Calculated properties

Within r2SCAN+D3(BJ), trigonal InGaSeTe [P3m1, No. 156] is found to have an average volume per atom of 30.1 Å^3/atom.

orthorhombic Mo3Cu [Cmmm, No. 65] was studied in AM05, where its average volume per atom equals 14.5 Å^3/atom.

Within vdW-DF3-opt1, trigonal SrMg2PAs [P3m1, No. 156] is found to have an average volume per atom of 23.7 Å^3/atom.

Within DFT-r2SCAN, hexagonal MoAl5 [P6_322, No. 182] is found to have an average volume per atom of 15.1 Å^3/atom. Measurements on MoAl5 (P6322) find a volume of 15.43 Å³/atom (diffraction).